Calculated properties

r2SCAN run on tetragonal AgTa2 [P4/nmm] finished: lowest Γ-point phonon frequency excluding acoustic modes (imaginary reported as negative) = 80.19 cm^-1
PBEsol run on rhombohedral Al3RuTa2 [R-3m] (remark: without LO-TO splitting) finished: highest-frequency Γ mode without LO–TO splitting = 544 cm^-1
PET-MAD-S 1.6 (machine-learned potential) run on tetragonal AuHf2Mo [P4/mmm] finished: formation energy = -0.40 eV/atom
sX-LDA run on tetragonal MgTe [P4_2/mnm] finished: calculated lowest direct band-gap energy E_dir = 2.654 eV; vs measured: MgTe (F-43m): band gap 3.6 eV
LDA run on monoclinic AlBr6Lu [C2] (remark: doubtful: it includes the strain energy of another functional's geometry) finished: formation energy = -1.77 eV/atom
GAM run on cubic InOSn3 [Pm-3m] finished: formation energy = -0.25 eV/atom
PET-OMAD-S (machine-learned potential) run on cubic Mo3Rh [Pm-3n] (remark: without LO-TO splitting) finished: highest-frequency Γ mode without LO–TO splitting = 254 cm^-1
PET-MAD-S 1.6+D3(BJ) (machine-learned potential) run on rhombohedral AsCsTe2 [R3m] finished: lowest Γ-point phonon frequency excluding acoustic modes (imaginary reported as negative) = 46.07 cm^-1
MACE-MPA-0 (machine-learned potential) run on Y2TeSeF2 [C2/m], +0.5% biaxial strain in the (010) plane finished: strain energy per atom = 0.405 meV/atom, avg. in-plane stress (+ = tension) = 0.545 GPa
PET-MAD-S 1.6+D3(BJ) (machine-learned potential) run on monoclinic BiBr6Rh [C2] finished: formation energy = -0.89 eV/atom
HSE06 run on tetragonal Pd5Pt [P4/mmm] (remark: doubtful: it relaxed to a cell whose proportions differ from the given one's by over 8%) finished: DOS within ~0.2 eV of EF = 1.175 states/eV per atom
LDA run on Mo2RuCu [Cmmm] finished: volume per atom = 13.6 A^3/atom
HSE06 run on tetragonal Br4K2Te [I4/mmm] (remark: doubtful: it includes the strain energy of another functional's geometry) finished: formation energy = -1.26 eV/atom
HISS run on Heusler AlCu2Ti, +1.6% biaxial strain in the (001) plane finished: volume per atom = 13.5 A^3/atom; vs measured: unstrained AlCu2Ti (Fm-3m): volume 13.66 Å³/atom (diffraction)
rVV10 run on triclinic AsF4O4Sb3 [P1] finished: formation energy = -1.82 eV/atom
HSE06 run on Hf2Zr2C [P-3m1] (remark: without LO-TO splitting) finished: highest-frequency Γ mode without LO–TO splitting = 576 cm^-1
LAK run on monoclinic Cl4Li2Pb [C2/m] (remark: doubtful: it includes the strain energy of another functional's geometry) finished: formation energy = -1.86 eV/atom
AM05 run on B-O5Ta2 (remark: doubtful: it includes the strain energy of another functional's geometry) finished: formation energy = -2.90 eV/atom; vs measured: O5Ta2 (phase not stated): formation enthalpy -2090 kJ/mol (298 K)
PBEsol run on cubic CrMo2W [F-43m] (remark: without LO-TO splitting) finished: highest-frequency Γ mode without LO–TO splitting = 258 cm^-1
HSE06 run on monoclinic CuGa2LiS2Se2 [C2], +1.2% biaxial strain in the (010) plane (remark: without LO-TO splitting) finished: highest-frequency Γ mode without LO–TO splitting = 368 cm^-1
r2SCAN run on orthorhombic Mn2N [Pnnm] finished: lattice parameter a = 4.379 Å, b-axis length = 4.918 Å, lattice parameter c = 2.780 Å, D_calc = 6.873 g/cc, average nearest-neighbor distance = 1.951 Å, average bond length from N to its 6 closest atoms = 1.960 Å; vs measured: Mn2N (phase not stated): density 6.572 g/cm³ (X-ray density)
HSE06 run on tetragonal Cu2InMg3 [P4/mmm], +1.5% biaxial strain in the (001) plane, other dimensions held (remark: doubtful: this method may have relaxed the cell to another structure than the given one; without LO-TO splitting) finished: highest-frequency Γ mode without LO–TO splitting = 255 cm^-1
r2SCAN+SOC run on VSi4C5 [P3m1] finished: magnetic moment per atom = 0.09 μB/atom
PET-OMat-S (machine-learned potential) run on tetragonal MgTiZn6 [P4/mmm] finished: compression modulus = 75 GPa
r2SCAN run on Pt3Sb [P63/mmc], on the lattice of Rh3Sb finished: DOS within ~0.2 eV of EF = 0.612 states/eV per atom
r2SCAN run on trigonal Mg5Te6Zn [P-31m], +1% uniaxial strain along [0001] finished: lowest Γ-point phonon frequency excluding acoustic modes (imaginary reported as negative) = 38.04 cm^-1
LDA run on cubic OSc3W [Pm-3m] finished: Poisson's ratio (Hill) = 0.277, longitudinal acoustic velocity (polycrystalline average) = 5.898 km/s, transverse elastic wave velocity in the polycrystal = 3.277 km/s, θD from elastic constants = 435.1 K
PET-MAD-S 1.6 (machine-learned potential) run on rhombohedral F6FrPt [R-3m], +1% biaxial strain in the (0001) plane (remark: doubtful: it relaxed to a cell whose proportions differ from the given one's by over 8%; without LO-TO splitting) finished: highest-frequency Γ mode without LO–TO splitting = 627 cm^-1
CHGNet 0.3.0 (machine-learned potential) run on tetragonal Mg3S4Sn [P4/mmm], +1.8% shear strain between [100] and [001] finished: strain energy per atom = -0.005 meV/atom, shear component of the stress tensor = 0.098 GPa
r2SCAN+SOC run on orthorhombic AgF3K2 [Immm] (remark: doubtful) finished: hole conductivity effective mass (directional harmonic mean) = 2.328 m0
PBEsol run on orthorhombic As4AuGa2In [Pmm2] finished: formation energy = -0.10 eV/atom
AM05 run on tetragonal Al6ScTi [P4/mmm] finished: volume per atom = 16.1 A^3/atom